[HSE06+D3(BJ)] Zr₃PtS₈ (No. 164) (remark: doubtful: it includes the strain energy of another functional's geometry): formation energy = -1.49 eV per atom
[rev-vdW-DF2] Y₂CBrCl (No. 8), Cm order: volume = 22.7 Å³ per atom
[TM] Zr₂VFe₃ (No. 166), spins parallel: density of states within about 0.2 eV of the Fermi level = 0.897 states/eV per atom, spin polarisation near the Fermi level = -23.55 %, largest spin moment on one atom = 0.995 μB
[rVV10] C₁₉Cr₂Fe₃O₁₉Sb₂ (No. 2), -2% uniaxial strain along [010] (remark: doubtful: the cell isn't fully relaxed): volume = 15.5 Å³ per atom; vs experiment: unstrained C19Cr2Fe3O19Sb2 (P-1): volume 16.67 Å³/atom (293 K, diffraction)
[HSEsol] α-MnSO₄, -2.4% biaxial strain in the (001) plane: calculated band gap = 4.82 eV
[rVV10] SnPAs₂ (No. 160): volume = 24.5 Å³ per atom
[HSE] Zr₃PtS₆Se₂ (No. 156): calculated band gap = 1.04 eV
[PET-OMat-S (machine-learned potential)] HfZnGa (No. 194): elastic constant C44 = 90.50 GPa, Poisson's ratio (Hill average) = 0.232, longitudinal speed of sound in a polycrystal = 4.574 km/s, transverse speed of sound in a polycrystal = 2.703 km/s, elastic Debye temperature = 346.6 K
[GW (G₀W₀@PBEsol)] Rb₃NbO₄ (No. 121), +3% biaxial strain in the (100) plane: calculated band gap = 4.95 eV
[r²SCAN+SOC] CaAgBi (P63mc), at 2 GPa: volume = 25.6 Å³ per atom
[vdW-DF-C09] C6Br3I3 (C2/c) (remark: doubtful: it includes the strain energy of another functional's geometry): formation energy = 0.07 eV per atom
[BEEF-vdW] Sc₄N₂Se₃ (No. 12) (remark: doubtful): hole mass (harmonic mean over directions) = 0.752 m_e
[MS-PBEl] ordered ScTeCl₀.₅Br₀.₅ (No. 8) (remark: doubtful: it includes the strain energy of another functional's geometry): formation energy = -1.49 eV per atom
[LDA] Ir₃Al (No. 140): density of states within about 0.2 eV of the Fermi level = 0.812 states/eV per atom
[r²SCAN] Ti9Hg3CN2 (P-3m1), on the lattice of Ti9Zn3CN2: density of states within about 0.4 eV of the Fermi level = 0.764 states/eV per atom
[GGA-PBEsol] MnPtCu₂ (No. 123): magnetic moment = 1.14 μB per atom